formula & space group & system & observed & theory & remark & result \\
\hline
Eu$_2$W$_3$O$_{12}$ (europium(III) tungstate) & C2/c & - & - & HSE06+D3 & D3 may have made this false & high-frequency dielectric constant 3.79 \\
Ca$_2$CuO$_3$ (dicalcium cuprate) & Immm & - & - & revPBE+D3 & - & heat of formation -2.19 eV atom⁻¹ \\
ferroelectric lithium metatantalate & - & - & longitudinal speed of sound 6.2 km/s (single crystal), transverse speed of sound 3.6 km/s, Debye temperature 504 K (single crystal, from elastic constants, tantalum-rich crystal, from measured elastic constants) & r2SCAN+rVV10 & - & speed of sound for longitudinal waves 5.94 km s⁻¹; transverse sound velocity 3.56 km s⁻¹; T$_D$ 537 K \\
CsPbI$_2$Br & Pnma & - & - & vdW-DF2 & - & heat of formation -1.22 eV atom⁻¹ \\
wolframite-type magnesium molybdate & - & - & MgMoO4 (C2/m): refractive index 1.83 (powder, at 589 nm, middle principal value, grain immersion in white light) & r2SCAN+D3 & of the electrons alone, at long wavelengths & refractive index 2.12; birefringence 0.261 \\
monazite-type strontium selenate & - & r²SCAN-relaxed geometry & - & evGW0 & - & calculated lowest direct bandgap 7.85 eV \\
B27-titanium monoboride & - & - & a = 6.12, b = 3.06, c = 4.56 Å (diffraction, on the paper's own axes) & B3LYP & - & cell parameter a 6.127 Å; b lattice parameter 3.043 Å; lattice parameter c 4.572 Å \\
InSb$_2$S$_4$Cl & C2/m & - & - & rVV10 & - & heat of formation -0.55 eV atom⁻¹ \\